First-principles data

Compound  Symmetry  System  Functional  Remark  Result  experiment
layered hexagonal (held flat) AlN with Gd on 25% of the cation sites  -  stress-free, one quasi-random Al36Gd12N48 cell  DFT-PBEsol  not checked against measurements  lattice parameter a 3.471 angstrom; c-axis lattice parameter 4.512 angstrom  -
In-substituted AlN in the layered hexagonal phase, kept flat, with In at 16.7% cation-site occupancy  -  clamped to the wurtzite phase's (0001) plane at -1% biaxial strain, one quasi-random Al40In8N48 cell  r²SCAN+rVV10  not checked against measurements  lattice parameter a 3.140 angstrom; c-axis lattice parameter 4.763 angstrom  -
wurtzite-structure Al0.75Sc0.25N with 2.08% of its cation sites occupied by In  -  stress-free, one quasi-random Al35Sc12InN48 cell  DFT (r2SCAN)  not checked against measurements  lattice parameter a 3.229 angstrom; c-axis lattice parameter 5.036 angstrom  -
(001)-oriented SrTiO3/BaTiO3 perovskite superlattice  -  3 and 1 cation planes in turn, stress-free, space group Pc, pseudocubic axes a ≤ b  DFT (LDA)  not checked against measurements; its symmetry isn't settled  lattice parameter a 3.877 angstrom; b lattice parameter 3.877 angstrom; c-axis lattice constant 3.882 angstrom; volume per formula unit 58.34 Å³; mean metal–anion–metal bridging angle between octahedra 174.7 degrees  -
Al3Zr4  P6/mmm  -  RPBE  -  lattice parameter a 5.4832 angstrom; c-axis lattice parameter 5.4354 angstrom  a = 5.43, c = 5.39 Å
(111)-oriented SrTiO3/BaTiO3 perovskite superlattice  -  1 and 1 cation planes in turn, stress-free, space group R3m, pseudocubic axes a ≤ b ≤ c  r²SCAN+rVV10  not checked against measurements  lattice parameter a 3.952 angstrom; b lattice parameter 3.952 angstrom; c-axis lattice constant 3.952 angstrom; volume per formula unit 61.72 Å³; mean metal–anion–metal bridging angle between octahedra 174.0 degrees; maximum deviation of the cell angles from 90° 0.1 degrees  -
zinc blende AlN with Zn on 2.08% of the cation sites and O on 2.08% of the anion sites  -  stress-free, one quasi-random Al47ZnN47O cell  DFT-PBEsol  not checked against measurements  lattice parameter a 4.380 angstrom  -
wurtzite-structure AlN with 4.17% of its cation sites occupied by B  -  (0001) film at +3% biaxial strain, one quasi-random Al46B2N48 cell  DFT (LDA)  not checked against measurements  lattice parameter a 3.159 angstrom; c-axis lattice parameter 4.812 angstrom  -
alpha′-InAg3  Pm-3m  -  DFT-PBEsol  -  lattice parameter a 4.139 angstrom  a = 4.144 Å (diffraction)
wurtzite GaN with 12.5% Zn and 12.5% Ti on the cation sublattice  -  stress-free, one quasi-random Ga36Zn6Ti6N48 cell  r²SCAN+rVV10  not checked against measurements  lattice parameter a 3.204 angstrom; c-axis lattice parameter 5.175 angstrom  -
BaTiO3 (perovskite, 8 f.u.) with Ca-for-Ti substitution (×1) and O vacancy (×1)  -  lowest arrangement found, stress-free, space group Pm, pseudocubic axes a ≤ b ≤ c  DFT (LDA)  not checked against measurements; a lower form of the perovskite cell exists; functionals give different space groups  lattice parameter a 3.917 angstrom; b lattice parameter 4.054 angstrom; c-axis lattice constant 4.059 angstrom; volume per formula unit 64.45 Å³; mean metal–anion–metal bridging angle between octahedra 170.5 degrees  -
InP  F-43m  under a constant hydrostatic tension of 2 GPa  RPBE  -  lattice parameter a 6.099 angstrom  InP (zinc blende, F-43m) at ambient pressure: a = 5.86 Å (powder XRD)
In-substituted AlN in the rocksalt structure (In cation-site fraction 50%)  -  stress-free, one quasi-random Al24In24N48 cell  DFT (r2SCAN)  not checked against measurements  lattice parameter a 4.410 angstrom  -
hexagonal wurtzite AlN having Mg on 18.8% of its cation sites and compensating vacancies on 6.25% of its N sites  -  stress-free, one quasi-random Al39Mg9N45 cell  hybrid DFT (HSE06)  not checked against measurements  lattice parameter a 3.178 angstrom; c-axis lattice parameter 4.999 angstrom  -
polar orthorhombic (Pca21) Hf0.5Zr0.5O2 with Yb on 18.8% of the cation sites and compensating vacancies on 4.69% of the O sites  -  stress-free, one quasi-random Hf13Zr13Yb6O61 cell  hybrid DFT (HSE06)  not checked against measurements; the polar phase is strongly distorted  lattice parameter a 5.248 angstrom; unit-cell parameter b 5.092 angstrom; c-axis lattice parameter 5.134 angstrom  -
Ga-substituted AlN in the rocksalt structure (Ga cation-site fraction 33.3%)  -  stress-free, one quasi-random Al32Ga16N48 cell  r²SCAN+rVV10  -  lattice parameter a 4.097 angstrom  -